DFT results

monoclinic MoTe$_2$ was studied in r2SCAN+rVV10, where its bulk modulus B equals 40 GPa. Experimentally, MoTe2 (P21/m) has a bulk modulus of 24 GPa (1T' monoclinic, high-pressure XRD equation of state).

Al1 In1 Li2 in R$\bar{3}$m was studied in r²SCAN, where its bulk modulus B equals 45 GPa.

Within r2SCAN+rVV10, Mo2 Tc1 in P$\bar{3}$m1 is found to have a bulk modulus B of 292 GPa.

Ir1 Os2 Sb1 Te5 in Pnma was studied in r²SCAN, where its bulk modulus B equals 121 GPa.

Within r²SCAN, N5 Sc1 Ti4 in I4/mmm is found to have a bulk modulus B of 274 GPa.

Within r²SCAN, F1 N2 Ti2 in C2/m is found to have a bulk modulus B of 157 GPa.

Mg1 Nb6 O16 in P1 (ISPIN = 1) was studied in r²SCAN, where its bulk modulus B equals 147 GPa.

B5 Sc3 Zn1 in Cmcm was studied in r²SCAN, where its bulk modulus B equals 157 GPa.